{"formula": "La2Si2O7", "sg": "Fd-3m", "case": "-2.4% uniaxial strain along [001], other dimensions held", "xc": "HSE06", "calculated band-gap energy [eV]": 5.73}
{"formula": "ordered Si0.125Ge0.875", "sg": "Amm2, orthorhombic", "xc": "PBEsol", "calculated band-gap energy [eV]": 0.00}
{"formula": "LiAsZr2O6", "sg": "P4/mmm", "xc": "PBE", "calculated band-gap energy [eV]": 0.46}
{"formula": "Sr3HfTiO7 (strontium hafnium titanium oxide)", "sg": "I4mm, tetragonal", "case": "(001) in-plane biaxial strain of -2.4%", "xc": "mBJ", "calculated band-gap energy [eV]": 3.01}
{"formula": "spinel Mg2VO4", "case": "spins antiparallel between neighbouring (001) planes", "xc": "r²SCAN", "calculated band-gap energy [eV]": 0.00}
{"formula": "CaCl2", "case": "sheet", "xc": "HSE06@PBE", "calculated band-gap energy [eV]": 7.60}
{"formula": "anatase-type zirconia", "experiment": "ZrO2 (phase not stated): band gap = 5.8 eV (gate oxide)", "xc": "HSE06", "calculated band-gap energy [eV]": 5.52}
{"formula": "KBiS2", "sg": "R-3m", "experiment": "band gap = 1.55 eV (powder, diffuse reflectance)", "xc": "GW (G0W0 from PBEsol)", "calculated band-gap energy [eV]": 2.13}
{"formula": "NiAs-type aluminum arsenide", "sg": "P6_3/mmc, hexagonal", "experiment": "AlAs (F-43m): band gap = 2.16 eV (298 K)", "xc": "PW91", "calculated band-gap energy [eV]": 0.00}
{"formula": "ordered Hf0.5Ti0.5N", "sg": "C2/m, monoclinic", "case": "C2/m-type ordering", "xc": "LDA", "calculated band-gap energy [eV]": 0.00}
{"formula": "Pb6S5Se", "sg": "P-3m1, trigonal", "xc": "PBE0@PBE", "calculated band-gap energy [eV]": 1.41}
{"formula": "InAlSbAs", "sg": "P3m1, trigonal", "xc": "WC", "calculated band-gap energy [eV]": 0.00}
{"formula": "Mo2Se2TeS", "case": "2D form", "xc": "HSEsol", "calculated band-gap energy [eV]": 0.00}
{"formula": "TiMoSe4 (titanium molybdenum selenide)", "sg": "P-3m1, trigonal", "xc": "optB88-vdW", "calculated band-gap energy [eV]": 0.00}
{"formula": "BiSbSe3", "case": "sheet", "xc": "PBEsol", "calculated band-gap energy [eV]": 0.57}
{"formula": "Al-Ni compound Al3Ni", "sg": "Pm-3m, cubic", "experiment": "Al3Ni (Pnma): band gap = 0 eV (metallic, no gap)", "xc": "PBE", "calculated band-gap energy [eV]": 0.00}
{"formula": "SnSi6C7", "sg": "R3m", "case": "-2% biaxial strain in the (11-20) plane", "xc": "GFN1-xTB (tight binding)", "calculated band-gap energy [eV]": 1.87}
{"formula": "tetragonal tungsten trioxide", "sg": "P4/nmm, tetragonal", "experiment": "WO3 (phase not stated): band gap = 2.6 eV (direct)", "xc": "PBE0@PBE", "calculated band-gap energy [eV]": 2.83}
{"formula": "4H-silicon carbide", "case": "(11-20) in-plane biaxial strain of -0.8%", "experiment": "unstrained SiC (4H, P63mc): band gap = 3.26 eV (below 5 K)", "xc": "HSE06", "calculated band-gap energy [eV]": 3.14}
{"formula": "Hf3SnTe8 (hafnium tin telluride)", "sg": "P-3m1, trigonal", "xc": "PBEsol", "calculated band-gap energy [eV]": 0.00}
{"formula": "ordered In0.75Ga0.25N", "sg": "P3m1, trigonal", "case": "(0001) in-plane biaxial strain of +2%", "xc": "SCAN", "remark": "doubtful: so small a gap may close between the k-points", "calculated band-gap energy [eV]": 0.05}
{"formula": "Al3PAs2", "sg": "P3m1", "case": "-3% uniaxial strain along [11-20]", "xc": "PBEsol+D3", "calculated band-gap energy [eV]": 1.04}
{"formula": "AgNbO3", "sg": "Pm-3m", "case": "on the lattice of NaNbO3", "experiment": "unstrained AgNbO3 (phase not stated): band gap = 2.86 eV", "xc": "HSE06", "calculated band-gap energy [eV]": 2.64}
{"formula": "zinc nitride fluoride", "sg": "P-4m2, tetragonal", "case": "external pressure of 5 GPa", "experiment": "Zn2NF (phase not stated) at ambient pressure: band gap = 2.8 eV", "xc": "SCAN", "calculated band-gap energy [eV]": 0.00}
{"formula": "In3AsSb2", "sg": "P3m1, trigonal", "xc": "HSEsol", "calculated band-gap energy [eV]": 0.00}
{"formula": "WMoSe2Te2", "sg": "P3m1", "case": "+2.25% biaxial strain in the (0001) plane", "xc": "GW (G0W0 from PBEsol)", "calculated band-gap energy [eV]": 0.86}
{"formula": "Pt3TeSe5", "sg": "P3m1, trigonal", "case": "(0001) in-plane biaxial strain of +1.6%", "xc": "r2SCAN+D3(BJ)", "calculated band-gap energy [eV]": 0.00}
{"formula": "ordered Ga0.5Al0.5Sb", "sg": "R3m, rhombohedral", "xc": "PBE0@PBE", "calculated band-gap energy [eV]": 1.10}
{"formula": "ordered W0.5Mo0.5Te2", "sg": "P-6m2, hexagonal", "case": "external pressure of 4 GPa", "xc": "PBE", "calculated band-gap energy [eV]": 0.55}
{"formula": "RbKMnF4 (rubidium potassium manganese fluoride)", "sg": "I4mm, tetragonal", "xc": "HSE06", "calculated band-gap energy [eV]": 4.07}
{"formula": "Hf3WC4", "sg": "Pm-3m", "xc": "LAK", "calculated band-gap energy [eV]": 0.00}
{"formula": "WVN2", "sg": "P4/mmm", "xc": "WC", "remark": "doubtful", "calculated band-gap energy [eV]": 0.00}